rhombohedral Gd2GaAlO6 (gadolinium gallium aluminum oxide) (space group R-3) / r2SCAN+rVV10 / calculated smallest direct gap 4.66 eV
monoclinic PtI3Br (space group Cc) / r2SCAN+rVV10 / formation energy per atom -0.2 eV atom⁻¹
orthorhombic CsTiF4 (cesium titanium fluoride) (space group Imma) / r2SCAN / mean atomic volume 19 Å³ per atom [experiment: CsTiF4 (P4/nmm): volume 16.91 Å³/atom (diffraction)]
Li4NiCo3O8 (space group R-3m) / r2SCAN / largest atomic magnetic moment 1.05 Bohr magnetons / net magnetization 0.09 T / magnitude of the spin polarisation of the Fermi-level density of states 100 % / energy advantage of parallel spin alignment over the best alternative arrangement 15 meV per magnetic atom
trigonal Pt2ZrSe6 (platinum zirconium selenide) (space group P-31m) / HSE06 / calculated smallest direct gap 1.41 eV
cubic Ru2VSi (ruthenium vanadium silicide) (space group Fm-3m) / r2SCAN / crystal density 9.10 g/cc / ΔE vs. competing phases -76 meV/atom / cohesive energy per atom 6.13 eV atom⁻¹ / total density of states (TDOS) at EF 0.51 per eV per atom
trigonal BaPbTeO6 (space group P312) / r2SCAN / calculated E_gap 2.4 eV
orthorhombic BiCuSeBr2 (space group Pnma) / an optimally tuned hybrid (PBE-based) / tuned short-range Fock exchange fraction α 29.6 % / WF spread Ω for the orbital used to tune the hybrid 0.70 Å²
tetragonal Na2Li2Cr3F12 (sodium lithium chromium fluoride) (space group P42/n) / r2SCAN+U / mean atomic volume 11 Å³ per atom
tetragonal BaCdAsF (space group P4/nmm) / r2SCAN+rVV10 / formation energy per atom -2.1 eV atom⁻¹
monoclinic Rb2TlGaTe4 (rubidium thallium gallium telluride) (space group C2/c) / r2SCAN / formation energy per atom -0.8 eV atom⁻¹
orthorhombic RbCr2NTe2 (space group Pmm2) / r2SCAN+rVV10 / net magnetization 0.0 μ_B/atom
tetragonal Cs3ZnCl5 (cesium zinc chloride) (space group I4/mcm) / r2SCAN+rVV10 / mean atomic volume 33 Å³ per atom [experiment: volume 34.39 Å³/atom (292 K, diffraction)]
rhombohedral CdPtCl6 (cadmium platinum chloride) (space group R3) / r2SCAN+rVV10 / formation energy per atom -1.0 eV atom⁻¹
monoclinic Ra5O(O2)F6 (space group Cm) / HSE06 / calculated smallest direct gap 4.86 eV
trigonal Li10Ca2O7 (lithium calcium oxide) (space group P-3m1) / r2SCAN / formation energy per atom -2.2 eV atom⁻¹
orthorhombic MnCr2NbO8 (manganese chromium niobium oxide) (space group Imm2) / r2SCAN+U / formation energy per atom -2.3 eV atom⁻¹
rhombohedral KNiCl3 (potassium nickel chloride) (space group R-3c) / r2SCAN+U+rVV10 / net magnetization 0.0 μ_B/atom
monoclinic Zn2O(SeO4) (space group C2/c), NM calculation / r2SCAN / crystal density 4.94 g/cc / cohesive energy per atom 3.56 eV atom⁻¹
tetragonal CdFeF4 (cadmium iron fluoride) (space group I41md) / r2SCAN+U / calculated E_gap 1.6 eV
rhombohedral SrAg4Sb2 (strontium silver antimonide) (space group R-3m) / PBE / mean atomic volume 24 Å³ per atom [experiment: volume 23.19 Å³/atom (295 K, diffraction)]
cubic Bi2O3 (bismuth oxide) (space group I-43d), NM calculation / r2SCAN / formation energy per atom -1.1 eV atom⁻¹ [experiment: Bi2O3 (monoclinic, P21/c): formation enthalpy -574 kJ/mol (298 K)]
orthorhombic MnSnN2 (manganese tin nitride) (space group Pna21) / r2SCAN+rVV10 / mean atomic volume 14 Å³ per atom
BaGe2 (space group P4332) / PBE / crystal density 5.47 g/cc / ΔE vs. competing phases 44 meV/atom / cohesive energy per atom 3.62 eV atom⁻¹ [experiment: BaGe2 (orthorhombic BaSi2 type, Pnma): density 5.14 g/cm³]
tetragonal KNdRu4P4 (potassium neodymium ruthenium phosphide) (space group P4/mmm) / r2SCAN (remark: 4f moments left out) / net magnetization 0.0 μ_B/atom
tetragonal Mn2Cu5GeAs2 (space group I4/mmm) / r2SCAN+rVV10 / crystal density 7.88 g/cc / cohesive energy per atom 3.91 eV atom⁻¹ / total density of states (TDOS) at EF 0.213 per eV per atom
tetragonal EuTcH8 (europium technetium hydride) (space group P4/nnc) / r2SCAN / formation energy per atom -0.2 eV atom⁻¹
β-pyrochlore CsOs2O6 / PBE / formation energy per atom -1.2 eV atom⁻¹
tetragonal Zr-Pd-In compound Zr2Pd2In (space group P42/mnm) / r2SCAN / formation energy per atom -0.7 eV atom⁻¹
orthorhombic KBaRuO4 (potassium barium ruthenium oxide) (space group Cmcm) / r2SCAN / formation energy per atom -1.9 eV atom⁻¹
NbOF3 (space group C2) / r2SCAN+rVV10 / mean atomic volume 13 Å³ per atom
orthorhombic Li2PbO2 (lithium lead oxide) (space group Pmn21) / r2SCAN / formation energy per atom -1.6 eV atom⁻¹